Simulation summary

SevenNet-l3i5 (machine-learned potential) gives RuCuAl4 (I422) a formation energy of -0.41 eV per atom.

GGA-PBEsol predicts that ThCr2Si2-type LaIr2Si2 has a density of states within about 0.2 eV of the Fermi level of 0.393 states/eV per atom, a shear modulus (Hill average) of 108.2 GPa, a Young's modulus (Hill average) of 266.6 GPa, an elastic constant C11 of 314.9 GPa, an elastic constant C12 of 139.3 GPa and an elastic constant C13 of 95.92 GPa.

GGA-PBEsol predicts that Zr3Sc (Pm-3m, cubic) has a density of 5.940 g/cm³, a mean distance to the nearest neighbour of 3.158 Å, a lattice constant a of 4.466 Å and a mean distance from the Sc site to its 12 nearest neighbours of 3.158 Å.

EAM (force field) predicts that B2 CoAl (at p = 12 GPa) (remark: without LO-TO splitting) has a highest zone-center phonon of 432 cm⁻¹.

DFT-LDA predicts that In3W (Fm-3m, cubic) has a density of states within about 0.4 eV of the Fermi level of 1.067 states/eV per atom.

GGA-PBEsol gives YGa2 (P6/mmm, hexagonal) a volume of 20.2 Å³ per atom. Measurements on it find a volume of 21.10 Å³/atom (diffraction).

GGA-PBEsol predicts that zinc-blende ZnS (F-43m) (+3% biaxial strain in the (001) plane, other dimensions held) has a calculated band gap of 1.77 eV. Measurements on unstrained ZnS (sphalerite, F-43m) find a band gap of 3.6 eV.

GGA-PBEsol predicts that alpha-Pt2Si (+2.25% axial strain along [100] at fixed cross-section) has a mean distance to the nearest neighbour of 2.468 Å, a shortest distance from Pt to its first shell of neighbours of 2.468 Å and a longest distance from Pt to its first shell of neighbours of 2.987 Å.

GGA-PBEsol gives stishovite (SiO2) (P42/mnm, tetragonal) a formation energy of -2.82 eV per atom. As measured, it has a formation enthalpy of -874.4 kJ/mol, or -3.0207 eV/atom (stishovite, 298 K).

HSE06@PBE gives B4 ZnO (ε_[0001] = -1%, uniaxial) a calculated smallest direct gap of 2.598 eV. Measurements on unstrained ZnO (wurtzite, P63mc) find a band gap of 3.44 eV (direct, low temperature).

GGA-PBEsol gives cooperite (PtS) (ε_[001] = +1.5%, uniaxial) an energy relative to the unstrained cell of 2.380 meV/atom and a uniaxial stress, positive in tension of 2.795 GPa.

PBE0@PBE gives BeZnSe2 (P-4m2, tetragonal) a calculated band gap of 4.23 eV.